Simulation summary

MnRu2CoGe2 (space group P3m1, No. 156) was studied in SevenNet-l3i5 (machine-learned potential), where its volume per atom equals 13.2 Å^3/atom.
T′-La2PdO4 was studied in MACE-MPA-0 (machine-learned potential), where its volume per atom equals 14.9 Å^3/atom. In the lab, it shows a volume of 14.82 Å³/atom (diffraction).
Within PBE, ordered Sc0.5Al0.5N (space group P3m1, No. 156) (ε_[11-20] = +1.2%, uniaxial) is found to have a lowest zone-center optical phonon frequency (negative if imaginary) of 204.0 cm^-1 and an ε∞ (isotropic average) of 5.889.
cubic BaTiO3 (space group Pm-3m, No. 221) (ε_[110] = -1.6%, uniaxial) was studied in PBE (remark: without LO-TO splitting), where its highest Γ-point phonon frequency equals 467 cm^-1. Experiment gives unstrained BaTiO3 (P4mm) a highest zone-centre phonon of 515 cm⁻¹ (single crystal, Raman).